DFT results

With MEAM (force field), we obtain for NiCo₂Fe₃Mn₆ in Cc a transverse speed of sound in a polycrystal of 2.499 km/s and an elastic Debye temperature of 367.9 K.
Calculations on cubic Laves phase Co₂Nb (under uniaxial strain of +3% in the [001] direction) with PET-OMat-S (machine-learned potential) yield a volume of 13 Å³/atom. Experiment gives unstrained Co2Nb (Fd-3m) a volume of 12.95 Å³/atom (diffraction).
With PBEsol, we obtain for GaZn₃Ni₄Mn₄Nb₄ in P-43m a volume of 13 Å³/atom.
Calculations on AlCuPt₂ in P4/mmm with r2SCAN+D3(BJ)-ATM yield a volume of 14 Å³/atom.